DFT results

DFT-HSE06 run on orthorhombic CoMo₅W₂ (#47) finished: calculated bandgap energy = 0.00 eV
DFT-PBEsol run on tetragonal GaAu₄Ba₂Ge₃ (#115) finished: unit-cell parameter a = 4.573 Å, unit-cell parameter c = 10.52 Å, calculated density = 10.19 g/cm3, mean distance to the closest neighbouring atom = 2.796 Å
DFT-r2SCAN run on rhombohedral Co₃Sr (#166), using the SrCu₃ cell parameters finished: mean distance to the closest neighbouring atom = 2.529 Å, ⟨dNN⟩ (Co site, 6-fold coordination) = 2.433 Å
DFT-PBEsol run on scheelite-type ScVO4 (I41/a), -1% biaxial strain in the (001) plane finished: mean atomic volume = 10.2 A^3/atom; vs lab value: unstrained ScVO4 (I41/amd): volume = 11.79 Å³/atom (296 K, diffraction)
WC run on monoclinic In₃NiAg₄ (#10) finished: near-Fermi-level density of states (DOS, window half-width ≈ 0.2 eV) = 0.343 states/eV per atom
DFT-HSE06 run on Ta3Cr2Mo4 (P-3m1), +0.75% uniaxial strain along [1-100] finished: calculated bandgap energy = 0.00 eV
SOGGA run on tetragonal Ag₆CaGe₂ (#123), biaxial ε∥ = -1%, (001) plane finished: near-Fermi-level density of states (DOS, window half-width ≈ 0.2 eV) = 0.286 states/eV per atom, E(ε) − E(0) = 1.149 meV atom⁻¹, average in-plane stress (σxx + σyy)/2 (tensile > 0) = -0.881 GPa
MACE-MPA-0 (machine-learned potential) run on CdBi2O6 (P-31m) finished: wavenumber of the lowest-lying optical phonon at the Brillouin zone centre (negative if imaginary) = 64.74 1/cm
DFT-r2SCAN run on cubic MgSiCo₂ (#225) finished: bulk elastic modulus = 188 GPa
DFT-PBEsol run on monoclinic Co₂Ta₂SiGe (#6), using the Ta₂Pt₂SiGe cell parameters finished: near-Fermi-level density of states (DOS, window half-width ≈ 0.2 eV) = 0.805 states/eV per atom
SOGGA run on tetragonal CuMn₄Ti₅ (#123) (remark: doubtful: it includes the strain energy of another functional's geometry) finished: ΔEf = -0.25 eV/atom
DFT-HSE06 run on tetragonal Ru₃Ti (#139), using the TiAl₃ cell parameters finished: near-Fermi-level density of states (DOS, window half-width ≈ 0.2 eV) = 1.019 states/eV per atom, average band velocity magnitude at EF = 3.547 10⁵ m/s
rVV10 run on monoclinic C₂H₉N₄Te₄P (#9) finished: calculated density = 3.153 g/cm3, mean distance to the closest neighbouring atom = 1.371 Å, unit-cell parameter a = 7.990 Å, b = 7.943 Å, unit-cell parameter c = 20.93 Å, lattice angle β of the conventional cell = 91.28 deg
DFT-PBEsol run on tetragonal CdFe₂Si (#123) finished: polycrystalline longitudinal elastic wave velocity vl = 5.626 km/s, transverse sound velocity vt of the polycrystalline aggregate = 3.103 km/s, Debye temperature ΘD from the average sound velocity = 442.6 K
DFT-PBEsol run on Rb2CdGeSe4 (I-4), +1.5% shear strain between [100] and [001] finished: directional harmonic mean hole mass ⟨1/mh*⟩⁻¹ = 0.646 mₑ, E(ε) − E(0) = 0.192 meV atom⁻¹, stress in shear = 0.132 GPa
DFT-r2SCAN run on tetragonal TaYN₂O (#99), under an applied pressure of 10 GPa finished: Debye temperature ΘD from the average sound velocity = 427.8 K